Simulation summary

At the DFT-r2SCAN level, the hafnium tungsten nitride Hf2WN2 [I4/mmm, #139] shows a volume of 12.7 Å³/atom.

At the DFT-r2SCAN level, the rubidium beryllium fluoride RbBe2F5 [P321, #150] shows a volume of 14.4 Å³/atom. In experiments on RbBe2F5 (P1), the volume is 14.31 Å³/atom (diffraction).

At the DFT-r2SCAN level, potassium fluorohafnate (K2HfF6) [P-3m1, #164] shows a volume of 15.6 Å³/atom.

At the HSEsol level, CdSc2S4 thiospinel shows a volume of 21.7 Å³/atom.

According to DFT-PBE, the cesium potassium chloride Cs2KCl [I-42d, #122] has a volume of 85.4 Å³/atom.

According to r²SCAN+rVV10, barium tellurite (BaTeO3) [P2_1/m, #11] has a volume of 18.3 Å³/atom. As measured, it has a volume of 18.76 Å³/atom (diffraction).

According to DFT-r2SCAN, the barium iron oxide Ba4Fe4O11 [C2/m, #12] has a volume of 14.0 Å³/atom.

According to DFT-PBE, NdIrCuGe2 [P4/nmm] has a volume of 18.6 Å³/atom.

At the DFT-r2SCAN level, HgSiO2 [Fd-3m, #227] shows a volume of 13.6 Å³/atom.

According to r²SCAN+rVV10, the radium silver mercury sulfide RaAg2Hg2S4 [I4/mcm, #140] has a volume of 28.8 Å³/atom.

According to DFT-r2SCAN, orthorhombic PrNiO3 has a volume of 11.1 Å³/atom. Measurements on it find a volume of 11.11 Å³/atom (diffraction).

At the r²SCAN+rVV10 level, intermetallic KNaZnSn [Pmmn, #59] shows a volume of 30.4 Å³/atom.